Computed values

crystal  symmetry  case  method  remark  result  observed
cubic CoPb2TeO6  Fm-3m, no. 225  (001) biaxial strain, ε = +1%  GGA-PBE  not the ground state  density of states N(E) averaged over approximately E_F ± 0.2 eV 0.596 states/eV per atom; spin polarisation of the electronic states near the Fermi level -99.31 %; largest local spin magnetic moment μ_spin 2.536 μ_B; strain energy 0.045 meV atom⁻¹; avg. in-plane stress (+ = tension) 0.344 GPa  unstrained CoPb2TeO6 (monoclinic ordered double perovskite, P21/c): ordered moment 2.43 μB (for Co, 5 K, neutron powder diffraction)
FeGa2S4  -  two-dimensional (2D) nanosheet, biaxially strained in plane by +0.75%  GGA-PBE  -  density of states N(E) averaged over approximately E_F ± 0.2 eV 0.467 states/eV per atom; spin polarisation of the electronic states near the Fermi level -65.53 %; largest local spin magnetic moment μ_spin 3.360 μ_B  -
B2 RuAl  Pm-3m, no. 221  -  WC  -  density of states N(E) averaged over approximately E_F ± 0.2 eV 0.813 states/eV per atom; average band velocity magnitude at E_F 5.391 10⁵ m/s  -
MnCo3  Cmmm  -  r²SCAN  -  density of states N(E) averaged over approximately E_F ± 0.2 eV 0.738 states/eV per atom; average band velocity magnitude at E_F 3.699 10⁵ m/s; spin polarisation of the electronic states near the Fermi level -54.73 %; largest local spin magnetic moment μ_spin 3.111 μ_B  Co0.75Mn0.25 (alloy, Fm-3m): ordered moment 0.6 μB (for Co, average moment)
orthorhombic TaV3Si3Ge  Pmm2, no. 25  in the TaTi3Si3Ge lattice  GGA-PBEsol  -  density of states N(E) averaged over approximately E_F ± 0.2 eV 0.799 states/eV per atom  -
trigonal CaMn2SbBi  P3m1, no. 156  +1.6% [11-20] uniaxial strain  LDA  doubtful  density of states N(E) averaged over approximately E_F ± 0.2 eV 0.491 states/eV per atom  -
hexagonal ReB2  -  -  r²SCAN  -  density of states N(E) averaged over approximately E_F ± 0.2 eV 0.196 states/eV per atom; melting point 2552 K  melting point 2673 K (thermal analysis)
tetragonal TaW2  I4/mmm, no. 139  -  PBE+SOC  -  density of states N(E) averaged over approximately E_F ± 0.2 eV 0.413 states/eV per atom; average band velocity magnitude at E_F 7.628 10⁵ m/s  -
L12 Ni3Si  -  in the Ni3Ge lattice  GGA-PBEsol  doubtful  density of states N(E) averaged over approximately E_F ± 0.2 eV 0.484 states/eV per atom  -
tetragonal SrFeO2  P4/mmm, no. 123  (001) biaxial strain, ε = +2.4%  GGA-PBEsol  -  density of states N(E) averaged over approximately E_F ± 0.2 eV 0.464 states/eV per atom; average band velocity magnitude at E_F 3.274 10⁵ m/s; spin polarisation of the electronic states near the Fermi level -68.98 %; largest local spin magnetic moment μ_spin 2.751 μ_B; strain energy 12.59 meV atom⁻¹; avg. in-plane stress (+ = tension) 6.471 GPa  unstrained SrFeO2 (P4/mmm): ordered moment 3.6 μB (for Fe, 10 K, neutron powder diffraction)
tetragonal Ga4Sn3Pb  I-42m, no. 121  under 1 GPa  revPBE+D3(BJ)  doubtful  density of states N(E) averaged over approximately E_F ± 0.2 eV 0.481 states/eV per atom  -
tetragonal AlSb  P4/mmm, no. 123  -  GGA-PBEsol  -  density of states N(E) averaged over approximately E_F ± 0.2 eV 0.530 states/eV per atom; average band velocity magnitude at E_F 12.95 10⁵ m/s  -
hexagonal MoTaSe4  P-6m2, no. 187  -  GGA-PBEsol  -  density of states N(E) averaged over approximately E_F ± 0.2 eV 0.438 states/eV per atom  -
rhombohedral Nb2CSi  R-3m, no. 166  -  revPBE  -  density of states N(E) averaged over approximately E_F ± 0.2 eV 0.711 states/eV per atom; average band velocity magnitude at E_F 4.439 10⁵ m/s  -
cubic Ni  Fd-3m, no. 227  -  GGA-PBE  -  density of states N(E) averaged over approximately E_F ± 0.2 eV 2.083 states/eV per atom; spin polarisation of the electronic states near the Fermi level -66.84 %; modulus of rigidity (Hill average) 77.37 GPa; VRH Young's modulus 201.6 GPa; elastic tensor component C11 255.3 GPa; elastic tensor component C12 127.6 GPa  Ni (Fm-3m): shear modulus 80 GPa, Young's modulus 210 GPa (298 K)
orthorhombic GeSiBi2Cl2  Pmm2, no. 25  -  r²SCAN+D3(BJ)  doubtful  density of states N(E) averaged over approximately E_F ± 0.2 eV 0.300 states/eV per atom  -
rhombohedral NaGaSeTe  R3m, no. 160  in the InGaSeTe lattice  LDA  -  density of states N(E) averaged over approximately E_F ± 0.2 eV 0.715 states/eV per atom; average band velocity magnitude at E_F 2.451 10⁵ m/s  -
tetragonal Cr3Mn3Zn2C2  P-4m2, no. 115  -  r²SCAN+rVV10  -  density of states N(E) averaged over approximately E_F ± 0.2 eV 0.488 states/eV per atom; spin polarisation of the electronic states near the Fermi level 16.05 %; largest local spin magnetic moment μ_spin 2.708 μ_B  -
rhombohedral Si5Ge3Sn2  R3m, no. 160  (0001) biaxial strain, ε = -1.5%  GGA-PBEsol  -  density of states N(E) averaged over approximately E_F ± 0.2 eV 0.083 states/eV per atom  -
W2C  P-31m  +1.2% biaxial strain in the (10-10) plane  GGA-PBE  -  density of states N(E) averaged over approximately E_F ± 0.2 eV 0.586 states/eV per atom  -
ZrSeTe  P3m1  -  rev-vdW-DF2  -  density of states N(E) averaged over approximately E_F ± 0.2 eV 0.230 states/eV per atom; average band velocity magnitude at E_F 3.919 10⁵ m/s  -
In2O  Pn-3m  -  LDA  -  density of states N(E) averaged over approximately E_F ± 0.2 eV 0.520 states/eV per atom; elastic tensor component C11 78.19 GPa; elastic tensor component C12 52.18 GPa; elastic tensor component C44 -11.52 GPa  -
L12 MnPt3  Pm-3m, no. 221  -  r²SCAN+rVV10  -  density of states N(E) averaged over approximately E_F ± 0.2 eV 0.702 states/eV per atom; average band velocity magnitude at E_F 4.802 10⁵ m/s; spin polarisation of the electronic states near the Fermi level 22.31 %; largest local spin magnetic moment μ_spin 4.030 μ_B  ordered moment 3.6 μB (for Mn)
rhombohedral Mo2N  R-3m, no. 166  -  LAK  -  density of states N(E) averaged over approximately E_F ± 0.2 eV 0.526 states/eV per atom; average band velocity magnitude at E_F 3.970 10⁵ m/s  -
hexagonal AuNiO2  P6_3/mmc, no. 194  +3% [1-100] uniaxial strain  LDA  -  density of states N(E) averaged over approximately E_F ± 0.2 eV 0.597 states/eV per atom; spin polarisation of the electronic states near the Fermi level 38.51 %; largest local spin magnetic moment μ_spin 0.414 μ_B  -
monoclinic Co2GeSi  P2_1/m, no. 11  in the Pd2GeSi lattice  GGA-PBEsol  -  density of states N(E) averaged over approximately E_F ± 0.2 eV 0.855 states/eV per atom  -
hexagonal ScAsSe2Te2  P-6m2, no. 187  in the ScPSe2Te2 lattice  rev-vdW-DF2  -  density of states N(E) averaged over approximately E_F ± 0.2 eV 0.725 states/eV per atom  -
PbSnPF  Amm2  at 1 GPa  GGA-PBEsol  -  density of states N(E) averaged over approximately E_F ± 0.2 eV 0.257 states/eV per atom; average band velocity magnitude at E_F 5.553 10⁵ m/s  -
NiAgPt2  P4/mmm  -  LDA  -  density of states N(E) averaged over approximately E_F ± 0.2 eV 1.200 states/eV per atom; average band velocity magnitude at E_F 3.109 10⁵ m/s; spin polarisation of the electronic states near the Fermi level -12.27 %; largest local spin magnetic moment μ_spin 0.487 μ_B  -
ZrMoCN  P3m1  -  r²SCAN  -  density of states N(E) averaged over approximately E_F ± 0.2 eV 0.718 states/eV per atom; average band velocity magnitude at E_F 2.976 10⁵ m/s  -
monoclinic Pt2Ni2GeSi3  Pm, no. 6  (100) biaxial strain, ε = +1%  GGA-PBE  -  density of states N(E) averaged over approximately E_F ± 0.2 eV 0.277 states/eV per atom; strain energy 2.133 meV atom⁻¹; avg. in-plane stress (+ = tension) 2.313 GPa  -
orthorhombic SrNiOTe  Cmcm, no. 63  under 2 GPa  r²SCAN+SOC  doubtful: the average over energy may be far from the value at the Fermi level itself, and can even change the other way  density of states N(E) averaged over approximately E_F ± 0.2 eV 0.265 states/eV per atom  -